First-principles data

r2SCAN shifted to the HSE06 gap gives sodium lithium silver selenide (Na$_2$LiAgSe$_2$) [Ibam] a long-wavelength index of refraction of 2.29, an electronic contribution to the dielectric constant of 5.25, an optical constant n at 589 nm of 2.53, a long-wavelength birefringence of 0.015, a birefringence at a wavelength of 589 nm of 0.101 and a lowest photon energy with direct absorption coefficient α$_{dir}$ ≥ 1 μm⁻¹ of 1.98 eV.
r2SCAN meta-GGA predicts that MnMoLa$_2$Si$_2$C [Cm] has a largest on-site spin moment (sphere-integrated) of 2.85 μ_B.
r2SCAN+rVV10 gives C$_2$H$_2$BClF$_3$N [P$\bar{1}$] a cell volume per atom of 12 Å^3/atom. In experiments on it, the volume is 12.98 Å³/atom (173 K, diffraction).
r2SCAN meta-GGA predicts that lithium thallium niobium sulfide (Li$_2$TlNbS$_4$) [I$\bar{4}$2m] has a convex hull distance ΔE$_{hull}$ of 31 meV/atom, an energy of cohesion of 4.07 eV per atom, a D$_{calc}$ of 3.82 g/cm³ and an E$_{form}$ (SOC) of -1.116 eV per atom.
r2SCAN+rVV10 gives palladium gold iodide (PdAu$_3$I$_8$) [C2/m] an average QTAIM charge of Pd of 0.18 e, an average QTAIM charge of Au of 0.13 e and an average QTAIM charge of I of -0.07 e.
r2SCAN meta-GGA predicts that YHfPt$_4$Ga$_2$ intermetallic [P$\bar{6}$m2] has a C$_{11}$ of 254 GPa, a C$_{12}$ of 154 GPa, a C$_{13}$ of 106 GPa, a C$_{33}$ of 232 GPa and a C$_{44}$ of 53.6 GPa.
r2SCAN+rVV10 gives LaSiBi [Cmcm] a Bader volume averaged over La sites of 23.6 Å3, a Bader volume averaged over Si sites of 22.1 Å3 and a Bader volume averaged over Bi sites of 37.7 Å3.
r2SCAN meta-GGA gives VNbCP [P$\bar{6}$m2] an unscreened plasma frequency of 4.09 eV, a v$_F$,rms of 4.66 ×10⁵ m/s, a product of electrical resistivity ρ and carrier mean free path λ of 14.2 ×10⁻¹⁶ Ω m², an ω$_p$,min of 4.04 eV, a maximum Drude plasma frequency of 4.12 eV and a product of resistivity and electron mean free path along the most favourable axis of 13.7 ×10⁻¹⁶ Ω m².
r2SCAN+rVV10 gives potassium lanthanum plutonium sulfide (K$_2$LaPuS$_4$) [P2/m] an E$_{VBM}$ − E$_{VBM}$(opposite spin) of 1.60 eV and an energy separation between the spin-up and spin-down conduction band minima of 0.77 eV.
r2SCAN+rVV10 gives cesium silver bismuth sulfide (CsAg$_2$BiS$_3$) [P2$_1$/c] a B$_0$ of 33 GPa.
r2SCAN+U predicts that strontium manganese titanium oxide (Sr$_3$MnTiO$_7$) [I4mm] has an average QTAIM charge of Sr of 1.60 e, an average QTAIM charge of Mn of 2.00 e, an average QTAIM charge of Ti of 2.36 e and an average QTAIM charge of O of -1.31 e.
r2SCAN with spin–orbit coupling gives C$_6$H$_{12}$N$_4$OS [P$\bar{1}$] a spin splitting ΔE$_{VB}$ of 0.00 meV, a linear-in-k valence-band spin-splitting parameter of 0.00 eV Å, a conduction band spin-splitting energy of 0.00 meV and a spin-splitting coefficient α for conduction electrons of 0.00 eV Å.
r2SCAN meta-GGA predicts that Sc$_2$MgAl$_9$ intermetallic [P4/mmm] has an Im ε$_{inter}$ at ħω = 0.5 eV of 41, an Im ε$_{inter}$ at ħω = 0.75 eV of 41, an Im ε$_{inter}$ at ħω = 1 eV of 38, an Im ε$_{inter}$ at ħω = 1.25 eV of 36, an Im ε$_{inter}$ at ħω = 1.5 eV of 35 and an Im ε$_{inter}$ at ħω = 2 eV of 46.
r2SCAN meta-GGA predicts that La2Zn4SnGe3 [P-4m2] has a dip position in the reflection spectrum of 450 nm and a reflectance at the dip minimum of 58 %.
r2SCAN shifted to the HSE06 gap gives HgBiOS [C2] a long-wavelength index of refraction of 2.88, an electronic contribution to the dielectric constant of 8.30, an optical constant n at 589 nm of 3.23, a long-wavelength birefringence of 0.496, a birefringence at a wavelength of 589 nm of 0.640 and a lowest photon energy with direct absorption coefficient α$_{dir}$ ≥ 1 μm⁻¹ of 2.53 eV.
r2SCAN meta-GGA predicts that Cu5Au [Cmmm] has an occupation n_3d per Cu atom of 9.8, an occupied Cu 3d band center relative to the Fermi level of -2.87 eV, an occupation n_5d per Au atom of 9.7 and an occupied Au 5d band center relative to the Fermi level of -5.28 eV.
r2SCAN meta-GGA predicts that magnesium zirconium niobium nitride (Mg$_2$ZrNb$_3$N$_6$) [C2/m] has a cell volume per atom of 11 Å^3/atom.
r2SCAN meta-GGA gives Ba3MgIn3 [C2/m] a worst-axis ρ$_{0λ}$ of 48.3 ×10⁻¹⁶ Ω m².
r2SCAN shifted to the HSE06 gap predicts that BaSr2WO6 [P21/c] has a long-wavelength index of refraction of 1.99, an electronic contribution to the dielectric constant of 3.98, an optical constant n at 589 nm of 2.05, a long-wavelength birefringence of 0.029, a birefringence at a wavelength of 589 nm of 0.033 and an Abbe's number of 27.
r2SCAN meta-GGA gives La$_7$Co$_2$In$_3$ intermetallic [Cmmm] an occupation n_5s per In atom of 1.2, an occupied In 5s band center relative to the Fermi level of -5.11 eV, an occupation n_5p per In atom of 2.2 and an occupied In 5p band center relative to the Fermi level of -1.19 eV.
r2SCAN meta-GGA predicts that Ni$_4$Sr$_2$GeSi [P$\bar{3}$m1] has a magnitude of C$_Q$(Ge) of 65.4 MHz, a highest NQR transition frequency for Ge of 10.9 MHz, an EFG V$_{zz}$ (Si) of 5.29 ×10²¹ V/m² and a η of the EFG at Si of 0.00.
r2SCAN meta-GGA predicts that tantalum gallium carbide (Ta$_4$GaC$_3$) [P6$_3$/mmc] (remark: metallic, and in good metals electrons carry most of the heat) has a κ$_{el}$ at 300 K from the Wiedemann–Franz relation of 22 W/(m·K), a ratio of bulk to shear moduli (K/G) of 1.61, a longitudinal acoustic velocity of 5.85 km s⁻¹, a shear sound velocity of 3.41 km s⁻¹, a mean sound velocity v$_m$ of 3.79 km s⁻¹, a Debye characteristic temperature of 483 K and a minimum lattice thermal conductivity of 1.3 W/(m·K).
r2SCAN+rVV10 predicts that barium gold phosphide (BaAuP) [Cmcm] has a C$_{44}$ of 33.7 GPa, a C$_{55}$ of 16.4 GPa and a C$_{66}$ of 10.6 GPa.
r2SCAN meta-GGA gives LaPd$_2$ZnAl intermetallic [I$\bar{4}$m2] a C$_{11}$ of 122 GPa, a C$_{12}$ of 77.4 GPa, a C$_{13}$ of 93.1 GPa, a C$_{33}$ of 127 GPa, a C$_{44}$ of 28.4 GPa and a C$_{66}$ of 4.0 GPa.
r2SCAN meta-GGA predicts that Sc$_4$MgPt$_5$ intermetallic [P4/mmm] has a C$_{11}$ of 180 GPa, a C$_{12}$ of 133 GPa, a C$_{13}$ of 123 GPa, a C$_{33}$ of 191 GPa, a C$_{44}$ of 56.8 GPa and a C$_{66}$ of 63.1 GPa.
r2SCAN+rVV10 predicts that C20H14CdO10 [P-1] has a C$_{44}$ of 4.9 GPa, a C$_{55}$ of 13.0 GPa, a C$_{66}$ of 11.2 GPa, a C$_{14}$ of -3.1 GPa, a C$_{15}$ of -3.4 GPa and a C$_{16}$ of 9.4 GPa.
r2SCAN meta-GGA predicts that silver zinc fluoride (Ag$_2$ZnF$_8$) [P4/mcc] has an electron density-of-states effective mass of 2.6 m₀, an effective density of states at the conduction band edge at 300 K of 1e+20 cm⁻³, an energy separation between the two lowest conduction bands of 0.00 eV, a hole effective mass of 2.8 m₀, a hole density-of-states effective mass of 5.2 m₀ and a N$_v$ at 300 K of 3e+20 cm⁻³.
r2SCAN+U predicts that CrLi$_4$AsO$_6$ [C2] has a CBM effective mass of 1.20 m₀.
r2SCAN meta-GGA gives RaNaBS$_3$ [C2/m] a Bader volume averaged over Na sites of 9.1 Å3, a Bader volume averaged over Ra sites of 31.1 Å3, a Bader volume averaged over B sites of 4.5 Å3 and a Bader volume averaged over S sites of 33.0 Å3.
r2SCAN+rVV10 predicts that Ag$_2$BaGeSeS$_3$ [Cm] has an electron density-of-states effective mass of 0.22 m₀, an effective density of states at the conduction band edge at 300 K of 2.6e+18 cm⁻³, an energy separation between the two lowest conduction bands of 1.96 eV, a hole effective mass of 0.53 m₀, a hole density-of-states effective mass of 0.54 m₀ and a N$_v$ at 300 K of 9.9e+18 cm⁻³.
r2SCAN meta-GGA gives LaCuAl$_3$ intermetallic [I4mm] a worst-axis ρ$_{0λ}$ of 23.6 ×10⁻¹⁶ Ω m².
r2SCAN+U predicts that cesium mercury plutonium oxide (Cs$_2$HgPu$_3$O$_{12}$) [P$\bar{1}$] has a cell volume per atom of 18 Å^3/atom.